FeCoPtNi (Pmmm) was studied in EAM (force field), where its cell volume per atom equals 12 Å3/atom.
W3MoTe8 (P-6m2) was studied in rev-vdW-DF2, where its cell volume per atom equals 25 Å3/atom.
Within rVV10, AlBAs2 (Amm2) is found to have a cell volume per atom of 23 Å3/atom.
ordered Mg0.6Zn0.4S (I4/mmm) was studied in LDA, where its cell volume per atom equals 17 Å3/atom.
Within PET-OMAD-S (machine-learned potential), InVO4 (indium orthovanadate) (I41/a) is found to have a cell volume per atom of 11 Å3/atom. Experiment gives InVO4 (Cmcm) a volume of 13.53 Å³/atom (diffraction).
Within PBE+D3(BJ), ScBi2SbTe6 (R3m) (+2.4% isotropic strain within the (0001) plane) is found to have a cell volume per atom of 33 Å3/atom.
Within PBE, Y6WO12 (R-3) is found to have a cell volume per atom of 14 Å3/atom. As measured, it has a volume of 13.48 Å³/atom (diffraction).
Within PBE+D3(BJ), YMoSe3 (P3m1) (-1.5% uniaxial strain along [11-20]) is found to have a cell volume per atom of 26 Å3/atom.
Within PBE, NiRu (P4/mmm) is found to have a cell volume per atom of 12 Å3/atom.
In3GaAl2Sb6 (Cm) was studied in PET-OMAD-S+D3(BJ) (machine-learned potential), where its cell volume per atom equals 31 Å3/atom.
Within PBEsol, NiSb2 (Pnnm) is found to have a cell volume per atom of 21 Å3/atom. When it is measured, the volume is 20.95 Å³/atom (diffraction).
Within PET-OMat-S (machine-learned potential), CdMnS2 (Cm) (-2.4% uniaxial strain along [010]) is found to have a cell volume per atom of 24 Å3/atom.
ordered Si0.5Sn0.5 (P63mc) was studied in PBEsol, where its cell volume per atom equals 27 Å3/atom.
VFe7B4 (Cmm2) was studied in PBEsol, where its cell volume per atom equals 9 Å3/atom.
hexagonal tungstic oxide (P6/mmm) (pressurized to 3 GPa) was studied in LDA, where its cell volume per atom equals 14 Å3/atom. As measured, WO3 (P6/mmm) at ambient pressure has a volume of 14.99 Å³/atom (diffraction).
MgAg2 (Cmcm) (pressurized to 8 GPa) was studied in EAM (force field), where its cell volume per atom equals 17 Å3/atom.
Co8SiGe3 (P-6m2) (at 7.5 GPa) was studied in PET-OMAD-S (machine-learned potential), where its cell volume per atom equals 11 Å3/atom.
GeSi2O6 (C222) was studied in optB88-vdW, where its cell volume per atom equals 15 Å3/atom.
Li7NbO6 (R3) (+1% isotropic strain within the (10-10) plane) was studied in PBEsol, where its cell volume per atom equals 9 Å3/atom.
Ni5Co4Pd (P4/m) was studied in PBEsol, where its cell volume per atom equals 11 Å3/atom.
Within PBEsol, Sb2GaP2As (P3m1) is found to have a cell volume per atom of 27 Å3/atom.
Within SevenNet-0 (machine-learned potential), TaSi3C4 (P3m1) is found to have a cell volume per atom of 11 Å3/atom.
GeSi2 (C2/m) was studied in GFN1-xTB (tight binding), where its cell volume per atom equals 23 Å3/atom.
Within PET-OMat-S (machine-learned potential), rock-salt HfN (Fm-3m) (-0.8% biaxial strain in the (001) plane) is found to have a cell volume per atom of 12 Å3/atom. In experiments on unstrained HfN (Fm-3m), the volume is 11.53 Å³/atom (diffraction).